DFT results

beta-brass (CuZn) in Pm3̄m, #221
functional: GGA-PBE
bulk modulus K: 118 GPa
experimental value: bulk modulus 116.2 GPa (298 K, adiabatic)

monoclinic MgCd₄Zn₃O₈ in Pm, #6, -2.4% strain applied along the [001] axis
functional: revTPSS
remark: doubtful: the gap is so narrow that the bands may be inverted
harmonic mean of the directional hole effective masses: 0.225 m₀

rhombohedral ordered CdSe₀.₄Te₀.₆ in R3̄m, #166
functional: LDA
cell length a: 4.076 Å
lattice constant c: 50.91 Å
D_calc: 7.501 g cm⁻³
mean nearest-neighbour (NN) spacing: 2.871 Å

GeBi₂Te₄, nanosheet, +0.8% in-plane uniaxial strain perpendicular to the shortest lattice vector
functional: PW91
harmonic mean of the directional hole effective masses: 0.634 m₀

rhombohedral ZrSiC₂ in R3m, #160, biaxially strained by +3.6% in the (0001) plane
functional: GGA-PBEsol
cell length a: 3.402 Å
lattice constant c: 16.53 Å
D_calc: 4.309 g cm⁻³
mean nearest-neighbour (NN) spacing: 1.989 Å
smallest first-neighbour distance of carbon: 1.888 Å
d_max from C to its first coordination shell: 2.137 Å

trigonal ordered AlP₀.₅As₀.₅ in P3m1, #156
functional: HSE06@PBE
computed direct gap Eg,dir: 2.697 eV

monoclinic LuAlTa₂O₈ in P2, #3
functional: GGA-PBE
harmonic mean of the directional hole effective masses: 1.931 m₀

monoclinic In₃Ga₃N₂As₄ in Pm, #6
functional: MACE-MPA-0 (machine-learned potential)
remark: without LO-TO splitting
highest phonon wavenumber at q = 0 (without LO–TO splitting): 468 cm⁻¹

ferroelectric LiNbO₃ in R3c, #161, -1.5% strain applied along the [112̄0] axis
functional: HSE06@PBE
computed band gap: 5.44 eV
experimental value: unstrained LiNbO3 (R3c): optical gap 3.78 eV

orthorhombic ordered Ge₀.₅Si₀.₅O₂ in Imm2, #44
functional: GGA-PBEsol
average volume per atom: 19.0 A^3/atom

Cu2NiSn in F-43m
functional: GGA-PBE
cell length a: 6.071 Å
D_calc: 9.038 g cm⁻³
mean nearest-neighbour (NN) spacing: 2.629 Å
smallest first-neighbour distance of nickel: 2.629 Å
d_max from Ni to its first coordination shell: 2.629 Å

WC-type NbN in P6̄m2, #187
functional: GGA-PBEsol
average volume per atom: 10.7 A^3/atom
experimental value: volume 10.44 Å³/atom (diffraction)

monoclinic NbMoCN in C2, #5, biaxially strained by -2% in the (001) plane
functional: rSCAN
average DOS within approximately ±0.2 eV of the Fermi level: 0.152 states/eV per atom
energy relative to the unstrained structure: 20.17 meV per atom
mean in-plane normal stress in the tension-positive convention: -15.56 GPa

wurtzite Si₀.₅Ge₀.₅, +1.2% strain applied along the [112̄0] axis
functional: PET-OMAD-S (machine-learned potential)
frequency of the lowest Γ-point optical mode (negative values denote imaginary frequencies): 68.36 cm⁻¹

CdZn2Se3 in P63mc
functional: MACE-MPA-0+D3(BJ) (machine-learned potential)
average volume per atom: 24.7 A^3/atom

2H-SnS₂
functional: PBE+D3(BJ)+SOC
remark: doubtful: it includes the strain energy of another functional's geometry
relative total energy (P63mc phase taken as zero): -1.07 meV per atom